DFT results

Within DFT (PBEsol), tetragonal AgMnAuAsTe$_4$ in I-4, #82 is found to have a density of electronic states g(E) within roughly 0.2 eV on either side of the Fermi level of 0.251 states/eV per atom, a spin polarization near E$_F$ of 83.12 % and a max. atomic spin moment m$_s$ of 3.748 μ_B.

monoclinic Au$_4$Ag$_2$Sn$_3$ in C2/m, #12 was studied in PET-OMAD-S (machine-learned potential), where its V/N equals 19.6 A^3/atom.

Within DFT (r2SCAN), cubic Si in Ia-3, #206 is found to have a V/N of 18.4 A^3/atom. Measurements on it find a volume of 18.26 Å³/atom (diffraction).

LaRh3B in Pm-3m was studied in WC, where its bulk modulus equals 184 GPa.

tetragonal Fe$_3$Co$_4$Si in P4/mmm, #123 was studied in PET-OMat-S (machine-learned potential), where its lowest Γ-point phonon frequency excluding acoustic modes (imaginary reported as negative) equals 147.8 1/cm.

Within PET-OMAD-S (machine-learned potential), S2SbSnY4 in P2/m is found to have a bulk modulus of 74 GPa.

Within DFT-LDA, triclinic CsTlIn$_2$ICl$_3$ in P1, #1 (P1 order with 45% unlike pairs) (remark: doubtful: it includes the strain energy of another functional's geometry) is found to have a relative energy vs. Pm ordering of -32.02 meV/atom.

rhombohedral Mg$_4$Pd$_3$Cd in R-3m, #166 was studied in optB88-vdW, where its density of electronic states g(E) within roughly 0.2 eV on either side of the Fermi level equals 0.349 states/eV per atom.